When InAgSe2 (P3m1) is calculated with LDA, the calculated band gap E_g is 0.00 eV. As measured, InAgSe2 (chalcopyrite, I-42d) has a band gap of 1.24 eV (300 K). When a Ga2In3As5(100) slab (Imm2) (4.2 Å thick film) is calculated with PBE0, the calculated band gap E_g is 2.84 eV. We ran PBE on a ZnSiN2(11-20) slab (R-3m) (5.7 Å thick film) and found that its calculated band gap E_g is 1.08 eV. When BN (Fmm2) is calculated with PBE, the calculated band gap E_g is 3.43 eV. In experiments on BN (hexagonal (α-BN), P63/mmc), the band gap is 6.0 eV (approximate). When Pb10S8TeSe (P-1) is calculated with r2SCAN, the calculated band gap E_g is 0.80 eV. When InGa5P3As3 (P31m) is calculated with PW91, the calculated band gap E_g is 0.35 eV. We ran vdW-DF-cx on a 2D slab of NbSSe (R3m) (2L) and found that its calculated band gap E_g is 0.00 eV. We ran PBE0@PBE on a sheet of HfZr3Se8 (P-3m1) (1 layer) and found that its calculated band gap E_g is 1.92 eV. When a slab cut parallel to the (001) plane of ScN (t ≈ 14 Å, outermost Sc atoms replaced with In) is calculated with PBEsol (remark: doubtful: the gap is so narrow that the bands may be crossed or inverted), the calculated band gap E_g is 0.12 eV. We ran PBE+D3(BJ) on the (11-20) surface of MgSiN2 (R3m) (7.7 Å film) and found that its calculated band gap E_g is 1.54 eV. As measured, bulk MgSiN2 (Pna21) has a band gap of 5.6 eV (X-ray emission and absorption). When hcp Hf (P63/mmc) is calculated with optB88-vdW, the calculated band gap E_g is 0.00 eV. Experiment gives Hf (P63/mmc) a band gap of 0 eV (a metal, no gap). When a slab cut parallel to the (110) plane of CuAl (t ≈ 14 Å, outermost Al atoms replaced with Ga) is calculated with PBEsol, the calculated band gap E_g is 0.00 eV.